Calculated properties

stibnite Sb2S3 [Pnma] by SCAN (remark: without LO-TO splitting) -> highest zone-center phonon 338 cm⁻¹
α-KLuW by DFT-r2SCAN (remark: without LO-TO splitting) -> highest zone-center phonon 941 cm⁻¹
URu₂Si₂ (uranium ruthenium silicide) [I4/mmm] by BLYP (remark: without LO-TO splitting) -> highest zone-center phonon 382 cm⁻¹; vs expt.: highest zone-centre phonon 434 cm⁻¹ (body-centred tetragonal, single crystal, 300 K, Raman scattering)
fluorite-type SrCl2 [Fm-3m] by PBE+D3 (remark: without LO-TO splitting) -> highest zone-center phonon 182 cm⁻¹